Calculated properties

According to r2SCANh, ilmenite CdTiO3 [R-3, no. 148] has an optical dielectric constant of 4.86, a min. optical phonon freq. (Γ point) of 116 1/cm and a highest Γ-point phonon frequency including LO–TO splitting of 761 1/cm.
At the DFT-HSE06 level, LiGaGe2N4 [I-42m] shows an average volume per atom of 10.8 Å3/atom.
According to Boltzmann equation in r2SCAN+U, monoclinic Cu2Ta4O11 [C2/c, no. 15] (temperature: 300) has a mean phonon Γ/ω (r2SCAN+U, 300 K) of 8.4 %.
According to r2SCAN+rVV10, chalcopyrite CuAlTe2 has a shear modulus G of 27 GPa and a Young modulus of 70 GPa.
At the r2SCAN+rVV10 level, orthorhombic SrY2Te3 [Immm, no. 71] shows a magnetic moment per atom of 0.00 μB per atom.
At the LAK level, triclinic K4MgP14 [P-1, no. 2] shows a D_calc of 1.89 g/cc and a formation energy with respect to competing phases of 17 meV per atom.
According to DFT-r2SCAN, hexagonal AgZn3 [P-6m2, no. 187] has an E_form of -0.02 eV per atom. Experimentally, AgZn3 (P63/mmc) has a formation enthalpy of -21.8 kJ/mol (298 K).
At the DFT-r2SCAN level, orthorhombic Ba2Ag7 [Cmcm, no. 63] shows a hyperbolic window width ΔE of 0.00 eV, a chroma of 8, a L* colour parameter of 83, an a* (redness/greenness) of 0.00, a b* of 8 and a smallest eigenvalue of the plasma frequency tensor of 2.60 eV.
According to DFT-HSE06, AlN [P63mc] has a computed smallest direct band-gap energy Eg,dir of 2.97 eV. In the lab, AlN (F-43m) shows a smallest direct gap of 5.93 eV (film, spectroscopic ellipsometry).
According to DFT-HSE06, triclinic Cs(OF2)(PF6) [P-1, no. 2] has a computed smallest direct band-gap energy Eg,dir of 6.03 eV.
According to r2SCAN+rVV10, triclinic Na4SnP6O18 [P1, no. 1] has an E_form of -2.32 eV per atom.
According to DFT-r2SCAN, orthorhombic ReCoB [Pnma, no. 62] has an E_form of -0.22 eV per atom.
According to the Boltzmann equation for a metal (r2SCAN, scaled by Ziman's formula, with PBEsol's spin-orbit correction), Sc4BiS2 [Cmcm] has a phonon-limited resistivity at 77 K from the Ziman formula (r2SCAN, including any spin-orbit correction) of 12.07 μΩ cm.
At the DFT-r2SCAN level, the (21-30) surface of BeSe [P63/mmc] (remark: perhaps lowered by a distortion) shows a surface energy per unit area of 0.16 J m-2.
At the r2SCAN+U level, Bi4Ti3O12 [I-43d] shows a bulk elastic modulus of 43 GPa.
According to DFT-r2SCAN, hexagonal ScZrTiB6 [P6mm, no. 183] (spin-orbit: if heavy) has a phonon-limited resistivity at 300 K along the most conductive direction (r2SCAN, with any spin-orbit correction) of 7.62 μΩ cm, a resistivity anisotropy ρ_max/ρ_min (r2SCAN, with any spin-orbit correction) of 1.80, a phonon-limited resistivity at 77 K from the Ziman formula (r2SCAN, including any spin-orbit correction) of 0.26 μΩ cm, a temperature coefficient of the phonon-limited resistivity at 300 K (r2SCAN, with any spin-orbit correction) of 0.545 % per K, a Drude relaxation time at 300 K (r2SCAN, with any spin-orbit correction) of 29.7 fs and a r2SCAN plasma energy including any spin-orbit correction of 4.29 eV.
At the DFT-r2SCAN level, rhombohedral LaGaO3 [R-3c] shows a highest principal lattice thermal conductivity (LTC) at 300 K from an r2SCAN phonon BTE calculation of 4.02 W m⁻¹ K⁻¹.
At the DFT-HSE06 level, cubic ordered ZnTe0.125Se0.875 [F-43m, no. 216] shows a BTE-calculated κ_latt in the direction of easiest heat flow at 300 K (DFT-HSE06) of 12.72 W m⁻¹ K⁻¹ and a HSE06 isotope effect P = κ_pure/κ_nat − 1 on the lattice thermal conductivity at 300 K of 4.6 %.
According to Boltzmann equation in the hybrid HSE06, with S's mass set to 16, Ga2SiS [I-42d] (temperature: 300, mass of: S, mass: 16.0) has an average κL at 300 K (HSE06 BTE, one element's mass modified) of 14.21 W m⁻¹ K⁻¹, a maximum directional κ_lat at T = 300 K from the phonon BTE with HSE06 force constants and an artificial mass for one element of 14.81 W m⁻¹ K⁻¹, a lattice thermal conductivity along the least conductive direction at 300 K (BTE, HSE06, atomic mass of one element changed) of 13.92 W m⁻¹ K⁻¹, a lattice thermal conductivity anisotropy ratio κ_max/κ_min at 300 K (BTE, HSE06, one element's mass changed) of 1.06, an isotopically pure κ_lat at 300 K (orientational average, phonon BTE, HSE06, mass substitution on one element) of 14.53 W m⁻¹ K⁻¹ and a phonon ⟨Γ/ω⟩ at 300 K (HSE06, BTE, modified mass for one element) of 0.81 %.
According to DFT-HSE06, orthorhombic HgIn2Te3Se [P212121, no. 19] has a computed smallest direct band-gap energy Eg,dir of 0.90 eV.
At the isotropic Eliashberg theory in r2SCAN level, monoclinic ZnAl6Si2 [C2/m, no. 12] (spin-orbit: if heavy) shows an isotropic Eliashberg Tc of 6.0 K.
At the DFT-r2SCAN level, orthorhombic Be2PN3 [Cmc21, no. 36] shows a computed band gap of 5.53 eV.
According to DFT-PBEsol, Ti6CoBi2 [P-62m] has a D_calc of 7.95 g/cc, a formation energy with respect to competing phases of 33 meV per atom and a Fermi-level density of states of 0.86 per eV per atom.
According to r2SCAN+rVV10, trigonal Ge2Te3 [P-31m, no. 162] has a D_calc of 5.95 g/cc, a formation energy with respect to competing phases of 19 meV per atom, a crystal binding energy relative to isolated atoms of 3.16 eV per atom and a Fermi-level density of states of 0.39 per eV per atom.